{"formula": "CaHfO2F2", "sg": "R3m", "xc": "DFT-PBE", "theoretical band gap [eV]": 4.63}
{"formula": "HfZr2Se6", "sg": "P-31m", "case": "atomically thin sheet, layer count 2", "xc": "r²SCAN+rVV10", "theoretical band gap [eV]": 0.60}
{"formula": "Zr4S4TeSe3", "case": "sheet", "xc": "DFT-HSE06", "theoretical band gap [eV]": 1.03}
{"formula": "In2GaAlAs3P", "sg": "Cm", "xc": "HSE06@PBE", "theoretical band gap [eV]": 1.22}
{"formula": "NaBiS2", "sg": "R-3m", "xc": "DFT-r2SCAN", "theoretical band gap [eV]": 1.82, "observed": "NaBiS2 (alloy, Fm-3m): band gap 1.4 eV (nanostructure, optical absorption)"}
{"formula": "CdIn3(0001) surface", "sg": "P63/mmc", "case": "slab thickness = 13.5 Å", "xc": "PBE+D3(BJ)", "theoretical band gap [eV]": 0.00}
{"formula": "ZrSn3Se8", "sg": "P-3m1", "xc": "DFT-HSE06", "theoretical band gap [eV]": 0.79}
{"formula": "GeSi2(11-20) surface", "sg": "P3m1", "case": "H-capped slab of thickness 3.9 Å", "xc": "DFT-PBEsol", "theoretical band gap [eV]": 2.06}
{"formula": "BaPbHfZrO6", "sg": "Pmmm", "xc": "DFT (LDA)", "theoretical band gap [eV]": 3.36}
{"formula": "HfGe2SiO8", "sg": "Pmmm", "xc": "DFT-HSE06", "theoretical band gap [eV]": 3.37}
{"formula": "Cs3SnPb2Br9", "sg": "P-3m1", "xc": "DFT-r2SCAN", "theoretical band gap [eV]": 1.52}
{"formula": "FeAsS(010) surface", "sg": "P21/c", "case": "slab thickness = 5.6 Å", "xc": "DFT-PBE", "remark": "doubtful", "theoretical band gap [eV]": 0.30, "observed": "bulk FeAsS (P21/c): band gap 0.78 eV"}